First-principles data

HSE12 gives a Co2Hf2Zn(100) slab [Immm, orthorhombic] (8.0 Å film) a theoretical band-gap energy of 0.00 eV.
r2SCAN+D3(BJ) predicts that a two-dimensional (2D) nanosheet of PtSe8SnTi2 [C2/m, monoclinic] (2 layers) has a theoretical band-gap energy of 0.29 eV.
SCAN+rVV10 predicts that CaO6Ru2 [P-31m, trigonal] has a theoretical band-gap energy of 0.00 eV.
HSE06 gives CoNi3Pd4 [P3m1, trigonal] a theoretical band-gap energy of 0.00 eV.
HSE06 gives an In2IrLa(001) slab [Cmcm, orthorhombic] (12.2 Å film) a theoretical band-gap energy of 0.00 eV.
LDA predicts that an Al2SeSi(110) slab [I-42d, tetragonal] (6.0 Å film) has a theoretical band-gap energy of 0.00 eV.
PBEsol+D3(BJ) predicts that an In4Mg4Sn(001) slab [I4/mmm, tetragonal] (6.6 Å film) has a theoretical band-gap energy of 0.00 eV.
When bulk Ti2Rh (phase not stated) is measured, the band gap is 0 eV (a metal, no gap). r2SCAN gives the (001) surface of Ti2Rh [I4/mmm] (9.7 Å film) a theoretical band-gap energy of 0.00 eV.
HSE06 gives an AuBi2Ca(101) slab [P4/nmm, tetragonal] (12.6 Å film) a theoretical band-gap energy of 0.00 eV.
As measured, Zn0.75Mg0.25S (alloy, P63mc) has a band gap of 3.95 eV (film, 300 K, optical transmission). HSE06 predicts that a MgS4Zn3(010) slab [Cm, monoclinic] (3.8 Å film) has a theoretical band-gap energy of 4.31 eV.
MS0 gives TaHf2S4Se2 [Cm] a theoretical band-gap energy of 0.00 eV.
AM05 gives a Mg2Pb3S3Se2(11-20) slab [R-3m, rhombohedral] (4.0 Å film) a theoretical band-gap energy of 2.36 eV.
SOGGA predicts that a Br6CdCsY(11-20) slab [P312, trigonal] (3.6 Å film) has a theoretical band-gap energy of 3.55 eV.
HSE06 predicts that a (001) film of RhPt2 (about 12 Å thick, with Pd for the outermost Pt) has a theoretical band-gap energy of 0.00 eV.
vdW-DF2 gives the (11-20) surface of Sc4Au2AgGa [R-3m] (9.5 Å film) a theoretical band-gap energy of 0.00 eV.
HSE06 predicts that the (110) surface of Y2PtIn [P4/mmm] (12.5 Å film) has a theoretical band-gap energy of 0.00 eV.